Computed values

Task: estimate the DFT (PBEsol) result for Ge (space group #221) (at 10 GPa).
Answer: computed bandgap energy 0.0 eV

Q: What does Tersoff (force field) give for SiGe (space group Pmma) (+5.4% shear strain between [010] and [100])?
A: The lowest q = 0 optical phonon frequency ν$_{opt}$ (minus sign if imaginary) is 177.6 1/cm.

Task: estimate the SevenNet-l3i5 (machine-learned potential) result for L12 Ag$_{3}$In.
Answer: bulk elastic modulus 78 GPa

Q: What does DFT (PBE) give for cubic perovskite BaTiO$_{3}$ (+2.4% shear strain between [001] and [110])?
A: The average distance from each atom to its closest neighbor is 2.173 Å, the shortest Ti–X distance (X in the first shell) is 2.011 Å and the longest Ti bond length in the first coordination shell is 2.011 Å.

Q: What does DFT (PBE) give for InGaBiI (space group #186)?
A: The a is 5.166 Å, the c lattice constant is 13.04 Å, the mass density is 5.736 g cm⁻³ and the average distance from each atom to its closest neighbor is 2.877 Å.

Q: What does DFT (PBEsol) give for Cu$_{2}$InAlTe$_{4}$ (space group #82) (+2.4% uniaxial strain along [110])?
A: The conduction-band effective mass is 0.06 m₀.

Task: estimate the HSE06@PBE result for ZrO2 (space group Pca21) (-3% biaxial strain in the (001) plane).
Answer: computed E$_{g}$ (direct) 5.824 eV
Measurements on unstrained ZrO2 (monoclinic, P21/c) find a smallest direct gap of 5.3 eV (electron energy loss spectroscopy).

Task: estimate the DFT-LDA result for Cd$_{5}$Hg$_{3}$Te$_{8}$ (space group #6) (+1.5% biaxial strain in the (010) plane).
Answer: a 7.975 Å, b 4.483 Å, c lattice constant 15.14 Å, mass density 6.704 g cm⁻³, average distance from each atom to its closest neighbor 2.797 Å and shortest Hg–X distance (X in the first shell) 2.802 Å

Task: estimate the r2SCAN+rVV10 result for cubic AlV$_{2}$O$_{4}$ (started as Imma) (remark: not the ground state).
Answer: total magnetic moment per atom 0.7 Bohr magnetons per atom

Task: estimate the PW91 result for NbP (space group P-6m2).
Answer: density of states within about 0.2 eV of the Fermi energy 0.277 states/eV per atom

Q: What does DFT (PBEsol) give for Sr$_{2}$ScNbO$_{6}$ (space group #87) (+3% uniaxial strain along [100], other dimensions held) (remark: doubtful: the result may have an error that comes from the set-up or the analysis)?
A: The conduction-band effective mass is 0.76 m₀.

Task: estimate the DFT (PBEsol) result for FePd (space group #194) (-1% biaxial strain in the (0001) plane).
Answer: density of states within about 0.2 eV of the Fermi energy 0.741 states/eV per atom, avg. Fermi velocity v$_{F}$ 3.978 10⁵ m/s, DOS spin polarization near E$_{F}$ -61.48 %, maximum local spin moment 2.833 μ_B and average in-plane normal stress (+ tensile, − compressive) -3.870 GPa
In the lab, unstrained FePd (CuAuI type, P4/mmm) shows an ordered moment of 2.85 μB (for Fe).

Task: estimate the r2SCAN meta-GGA result for InGa$_{2}$N$_{3}$ (space group #119) (remark: without LO-TO splitting).
Answer: highest optical phonon frequency at Γ 660 1/cm

Q: What does PBE+U give for NiAl$_{3}$O$_{6}$ (space group #7)?
A: The V/N is 9 Å³ per atom.

Task: estimate the DFT (PBEsol) result for WMoAl$_{10}$ (space group #149) (-2% biaxial strain in the (0001) plane).
Answer: a 4.784 Å, c lattice constant 8.913 Å, mass density 5.165 g cm⁻³, average distance from each atom to its closest neighbor 2.736 Å, shortest W–X distance (X in the first shell) 2.738 Å and longest W bond length in the first coordination shell 2.762 Å

Q: What does PET-OMat-S (machine-learned potential) give for Sr$_{2}$TiRuO$_{6}$ (space group #123) (+3.6% biaxial strain in the (100) plane, other dimensions held)?
A: The energy difference ΔE with respect to the unstrained lattice is 34.74 meV atom⁻¹ and the average in-plane normal stress (+ tensile, − compressive) is 11.47 GPa.

Q: What does PBE+D3(BJ) give for Al$_{8}$Te$_{2}$Se$_{5}$S (space group #156)?
A: The formation energy is -0.6 eV/atom.

Task: estimate the r2SCAN meta-GGA result for ReFeB8 (space group C2/m) (remark: doubtful: it includes the strain energy of another functional's geometry).
Answer: formation energy 0.0 eV/atom

Task: estimate the r2SCAN meta-GGA result for Ga$_{4}$AsSb$_{3}$ (space group #8) (at 2 GPa).
Answer: a 13.95 Å, b 4.217 Å, c lattice constant 7.291 Å, mass density 5.655 g cm⁻³, average distance from each atom to its closest neighbor 2.531 Å and shortest As–X distance (X in the first shell) 2.441 Å

Q: What does DFT-LDA give for Ni2H (space group R-3m) (spins ferromagnetic)?
A: The V/N is 7 Å³ per atom.

Q: What does vdW-DF-cx give for AuHgPb$_{8}$ (space group #21) (-1.5% biaxial strain in the (010) plane) (remark: doubtful: it includes the strain energy of another functional's geometry)?
A: The energy difference ΔE with respect to the unstrained lattice is -3.206 meV atom⁻¹.

Task: estimate the MACE-MPA-0 (machine-learned potential) result for NbSiC$_{2}$ (space group #115).
Answer: Hill shear modulus 38.51 GPa, Hill-averaged Young's modulus 106.0 GPa, second-order elastic constant C$_{11}$ 219.1 GPa, second-order elastic constant C$_{12}$ 83.19 GPa, second-order elastic constant C$_{13}$ 117.9 GPa and second-order elastic constant C$_{33}$ 219.5 GPa

Task: estimate the DFT (PBE) result for PtPdSn$_{8}$ (space group #21) (+2% uniaxial strain along [100], other dimensions held).
Answer: density of states within about 0.2 eV of the Fermi energy 0.355 states/eV per atom, energy difference ΔE with respect to the unstrained lattice 3.086 meV atom⁻¹ and uniaxial tensile stress (negative in compression) 1.999 GPa

Task: estimate the DFT (PBE) result for YAl$_{5}$N$_{6}$ (space group #12).
Answer: hole effective mass (harmonic mean over directions) 0.506 m₀